Calculated properties

PBE0@PBE run on B6N5Sb (R32, No. 155) finished: calculated direct band gap = 2.258 eV
PET-MAD-S 1.6 (machine-learned potential) run on NbV2TaSi4 (Pmmm, No. 47) (remark: without LO-TO splitting) finished: highest Γ-point phonon frequency = 432 1/cm
HSE06@PBE run on As2O5 (Fdd2, No. 43), +1.2% biaxial strain parallel to (100) finished: calculated direct band gap = 4.040 eV
DFT (PBEsol) run on double perovskite LiBa2ReO6 (Fm-3m) finished: Poisson's ratio (Hill) = 0.280, isotropic aggregate VP = 4.740 km/s, shear sound speed (polycrystalline) = 2.622 km/s, Debye temperature from elastic wave velocities = 369.3 K
GFN1-xTB (tight binding) run on PbSi3C2Ge2 (Pmm2, No. 25) (remark: without LO-TO splitting) finished: highest Γ-point phonon frequency = 832 1/cm
PET-MAD-S 1.6 (machine-learned potential) run on Cu3BrI2 (Cm, No. 8), Cm ordering finished: bulk modulus B = 48 GPa
HSEsol run on GaInSSe, atomically thin sheet finished: calculated band gap = 2.1 eV
DFT (PBEsol) run on CsCl-type RbBr, cell parameters taken from CsBr finished: mean nearest-neighbour (NN) spacing = 3.672 angstrom, average Rb-site bond length (8 nearest neighbors) = 3.672 angstrom
DFT (PBE) run on TiHfGe2 (Pmma, No. 51), uniaxially strained by -1.2% along [001] finished: average volume per atom = 18 Å³/atom
mBJ run on CrCuO2 (C2/m, No. 12), -1% biaxial strain parallel to (001) finished: net spin moment = 0.0 μB per atom
GLLB-SC run on SnGeTi2O8 (P3), at 3 GPa finished: conduction-band effective mass = 1.71 m_e
PET-OMat-S (machine-learned potential) run on Ta2TiC3 (Cmcm, No. 63) finished: average volume per atom = 11 Å³/atom
DFT (PBEsol) run on TlBiSeTe (R3m), -1% biaxial strain in the (0001) plane finished: calculated band gap = 0.2 eV
DFT (PBE) run on β-TeO3, pressure: 10 GPa finished: average volume per atom = 11 Å³/atom; vs experimental value: TeO3 (R-3c) at ambient pressure: volume 11.27 Å³/atom (diffraction)
DFT (PBEsol) run on Co4GeSi3 (R3, No. 146), +3% biaxial strain parallel to (10-10) finished: average volume per atom = 11 Å³/atom
DFT (LDA) run on ZrTiS4 (P-3m1), +3% biaxial strain in the (0001) plane finished: energy difference ΔE with respect to the unstrained lattice = 16.90 meV atom⁻¹, mean biaxial stress (tension positive) = 4.583 GPa
DFT (PBE) run on ideal beta-cristobalite GeO2 finished: average volume per atom = 22 Å³/atom; vs experimental value: GeO2 (P42/mnm): volume 9.21 Å³/atom (diffraction)
PBE+U run on Nb2HfNiO8 (P2, No. 3) finished: largest local spin magnetic moment μ_spin = 1.800 μB
DFT (PBEsol) run on cubic perovskite MnKF3 (Pm-3m, No. 221), +2% biaxial strain parallel to (001), zero out-of-plane strain finished: net spin moment = 0.0 μB per atom
hybrid DFT (HSE06) run on SnO (Pmn21, No. 31) finished: calculated band gap = 2.2 eV; vs experimental value: SnO (P4/nmm): band gap 0.7 eV
DFT (r2SCAN) run on AlLuO3 (P63/mmc, No. 194) finished: calculated direct band gap = 4.568 eV
PBE+D3 run on SnSSe, atomically thin sheet, under an in-plane biaxial strain of +1.5% finished: conduction-band effective mass = 0.35 m_e
DFT (PBEsol) run on vacancy-ordered double perovskite SnCs2Cl6, +1.2% biaxial strain parallel to (001) (remark: doubtful) finished: harmonic mean of the directional hole effective masses = 1.736 m_e
DFT (PBEsol) run on GaIn2PAs2 (Cm, No. 8), uniaxially strained by +0.5% along [001] finished: energy difference ΔE with respect to the unstrained lattice = 0.162 meV atom⁻¹, uniaxial stress (+ tensile, − compressive) = 0.440 GPa